ordered Ta0.5Nb0.5P (No. 8) by MACE-MPA-0 (machine-learned potential) → Voigt–Reuss–Hill shear modulus 122.3 GPa, E_Hill 308.0 GPa, ν (Hill average) 0.260
GeSi3O8 (Cmmm), (100) surface, 9.1 Å film by HSE06@PBE → computed band gap 4.83 eV
RbKAl2F8 (Cmmm) by DFT-HSE06 → computed band gap 9.44 eV
Ge1 Se6 Sn2 (No. 12), sheet, 2 layers thick by DFT (LDA) → E_vac − E_VBM 5.77 eV
Cd3S2Te (C2/m) by optB88-vdW → formation energy per atom -0.57 eV per atom
3R-gallium(II) selenide, neutral Ga_Se (site 1 of 2), calculated in a cell of 52 atoms by PBE+D4 (remark: doubtful: the moment doesn't fit the electron count, so bands are partly filled on this k-mesh) → cell spin magnetic moment 0.834 μB, maximum spin magnetic moment on a single atom 0.070 μB
Al5 Nb3 (No. 47), neutral V_Al (site 1 of 4), calculated in a cell of 32 atoms by RPBE → density of states N(E) averaged over approximately E_F ± 0.4 eV 0.516 states/eV per atom
Ge2 Rh1 Te6 V1 (No. 146) by MACE-MPA-0 (machine-learned potential) (remark: doubtful: it includes the strain energy of another functional's geometry) → formation energy per atom -0.22 eV per atom
GaInAsSb (P3m1), (11-20) surface, 8.7 Å film by DFT-PBEsol (remark: doubtful: it includes the strain energy of another functional's geometry) → surface energy σ 0.49 J/m^2
ordered Ta0.5Nb0.5N(11-20) surface (No. 187), film thickness 4.4 Å by DFT-PBE (remark: doubtful: it includes the strain energy of another functional's geometry) → surface energy σ 2.51 J/m^2
Bi1 Sb1 Te3 (No. 160) by DFT (LDA) (remark: doubtful: the gap is so narrow that the bands may be crossed or inverted) → computed minimum direct band gap 0.031 eV
TiWNi4 (C2/m), (100) surface, 11.7 Å film by WC → density of states N(E) averaged over approximately E_F ± 0.2 eV 0.944 states/eV per atom
CrF2 (chromium difluoride) (No. 14) by PBE+U → maximum spin magnetic moment on a single atom 3.789 μB; vs experimental value: ordered moment 3.6 μB (monoclinic distorted rutile, for Cr, neutron powder diffraction)
zinc-blende InP (F-43m), (110) surface, 8.3 Å film by PET-MAD-S 1.6 (machine-learned potential) → surface energy σ 0.71 J/m^2; vs experimental value: surface energy 0.86 J/m² ((110) face, fracture surface energy)
α-cuprous aluminum chloride by DFT-PBEsol → unit-cell edge length a 5.400 Å, unit-cell edge length c 9.877 Å; vs experimental value: a = 5.441, c = 10.113 Å (single crystal, single-crystal X-ray diffraction)
C1 Hf1 Ti1(11-20) surface (No. 160), film thickness 4.7 Å by DFT-PBEsol → surface energy σ 3.00 J/m^2
NiAlF5 (C2/m), Ge substituting for Al, 1 in 4 by DFT-PBEsol → unit-cell edge length a 7.095 Å, cell parameter along the b axis 7.424 Å, unit-cell edge length c 3.587 Å, average of the 6 shortest interatomic distances from the doping site 1.800 Å, relative change in mean atomic volume 3.509 %
Nb1 S1 Se1 (No. 186), sheet, 1L by DFT-PBE (remark: doubtful) → E_vac − E_F 5.59 eV
N2 Ti1 W1 (No. 25), neutral V_W, relative to the pure elements, supercell of 32 atoms by DFT-PBEsol → ΔE_f 2.44 eV
ordered ZnS0.5Se0.5 (No. 186) by DFT-PBE → formation energy per atom -0.75 eV per atom
O8 Pb1 Sn3 (No. 65) by SevenNet-0 (machine-learned potential) → frequency of the lowest Γ-point optical mode (negative values denote imaginary frequencies) 89.02 1/cm
TaWMo2N4 (P3m1), neutral Mo-on-W antisite, 32-atom cell by DFT-PBEsol → density of states N(E) averaged over approximately E_F ± 0.4 eV 0.320 states/eV per atom
B6 N1 P5 (No. 157) by DFT-PBEsol → average electron effective mass 0.33 m_0
Al1 As1 In2 Sb2(010) surface (No. 44), film thickness 13.2 Å by DFT-PBEsol (remark: doubtful: it includes the strain energy of another functional's geometry) → surface energy σ 0.43 J/m^2